crystal  symmetry  system  method  result  lab value
FeOCl-type ZrNCl  -  freestanding sheet, 1 layer  GW (G0W0@r2SCAN)  theoretical smallest direct gap 3.437 eV  bulk ZrNCl (R-3m): smallest direct gap 3.4 eV (at an unstated temperature, by optical absorption)
Ca2Ir2GaSi  P4mm  neutral Si-on-Ga antisite, 24-atom cell  DFT-r2SCAN  mean outward shift of the defect site's first shell of neighbours -0.027 Å; largest shift of a host atom 0.028 Å  -
Cd2Zn4S3Te3  P3m1  In substituting for Cd (next to 3 S and 1 Te), 1 in 8  DFT-HSE06  theoretical widest gap near the Fermi level 0.392 eV; theoretical gap between filled and empty levels 0.000 eV  -
Co7Ge3  C2/m, no. 12  -  MACE-MPA-0 (machine-learned potential)  volume 11.5 Å³ per atom  -
MgCdSTe(11-20) slab  R3m, no. 160  4.3 Å film  DFT-HSE06  theoretical band gap 3.42 eV  -
Cd5SeTe4  I-4m2  -  DFT-PBEsol  theoretical smallest direct gap 0.512 eV  Cd5SeTe4 (alloy, F-43m): band gap 1.43 eV (photoluminescence)
Hf2ZnIn  -  thin film exposing the (110) face, about 8 Å thick, with Al for the outermost In  HISS+SOC  density of states within about 0.2 eV of the Fermi level 0.728 states/eV per atom  -
alpha-PbO2  Pbcn  -  HISS  theoretical widest gap near the Fermi level 0.805 eV; theoretical gap between filled and empty levels 0.805 eV  PbO2 (β, P42/mnm): optical gap 1.7 eV